Crystal & Symmetry & System & Functional & Remark & Result & expt. \\
\hline
PbB$_4$O$_7$ (lead tetraborate) & Pmn2$_1$ & - & a calculation of effective masses (r2SCAN on HSE06's structure, without spin-orbit coupling) & - & energy separation between the CBM and the opposite-spin conduction band edge 0.00 eV; energy separation to the next conduction band at the CBM 1.07 eV; smallest separation ΔE$_{min}$ to the next band for near-edge hole states 0.17 eV; smallest principal effective mass of holes 1.51 m0; hole effective mass in the heaviest direction 2.59 m0; energy separation between the VBM and the opposite-spin valence band edge 0.00 eV & - \\
BaNd$_2$CoO$_5$(013) & Immm & - & HSE06, as a correction to r2SCAN & from the mean of two faces 0.4 eV apart; about 0.4 eV less on a face of like energy; 4f levels left out & E$_{vac}$ − E$_C$ (HSE06) 1.64 eV; ionization energy I from DFT-HSE06 4.62 eV & - \\
Tl$_3$Co(NO$_2$)$_6$ (thallous cobaltinitrite) & Fm-3 & - & r2SCAN+rVV10 & - & theoretical density 5.36 g/cm^3; ΔE vs. competing phases 67 meV atom⁻¹; cohesive energy of the solid 3.96 eV per atom & - \\
YGe64 & P-43m & (111) surface & r2SCAN meta-GGA & - & γ$_{surf}$ 0.98 J/m² & - \\
BaPd$_5$(21-30) & P6/mmm & - & r2SCAN meta-GGA & - & vacuum work function 3.60 eV & - \\
CuCd$_{24}$Be$_7$Se$_{32}$ & P-43m & - & r2SCAN+rVV10 & - & theoretical density 5.50 g/cm^3; ΔE vs. competing phases 44 meV atom⁻¹; cohesive energy of the solid 3.04 eV per atom & - \\
MgBe2Se3 & Cmc21 & - & HSE06 hybrid DFT & - & cell volume per atom 19.8 Å³/atom & - \\
CoTe$_2$O$_5$ & Pbcn & - & r2SCAN+U & - & cell volume per atom 14.7 Å³/atom & - \\
Sc$_7$Ni$_2$Te$_2$ & Imm2 & - & r2SCAN meta-GGA & - & formation energy from the elements -0.69 eV per atom & - \\
BiP$_5$ & P-1 & - & HSE06 hybrid DFT & - & calculated smallest direct band-gap energy E$_g$,dir 0.22 eV; calculated energy gap including spin-orbit interaction 0.10 eV & - \\
ZnSb$_4$(NH$_3$)$_6$S$_7$(001) & P-1 & - & r2SCAN+rVV10 & from the mean of two faces 0.8 eV apart & semilocal ionization energy 5.48 eV; χ (semilocal DFT) 3.43 eV & - \\
La$_3$CSb & P6$_3$/mmc & - & r2SCAN meta-GGA & - & bulk modulus K 45 GPa & - \\
Sr3Ga4O9 & P-1 & - & HSE06 hybrid DFT & - & calculated band-gap energy 4.68 eV & - \\
ScCu & Pnma & - & r2SCAN meta-GGA & - & cell volume per atom 17.6 Å³/atom & ScCu (Pm-3m): volume 17.26 Å³/atom (diffraction) \\
NiRh$_2$O$_4$ (nickel rhodite) & I4$_1$md & - & r2SCAN+U & - & bulk modulus K 194 GPa & - \\
In2AsP & P-4m2 & interstitial O & the study of a defect (r2SCAN+rVV10, against HSE06's band edges) & - & defect formation energy for a midgap Fermi level, minimized over the allowed atomic chemical potentials 1.71 eV; midgap interstitial formation energy E$_{form}$ relative to the elemental phase -1.57 eV & - \\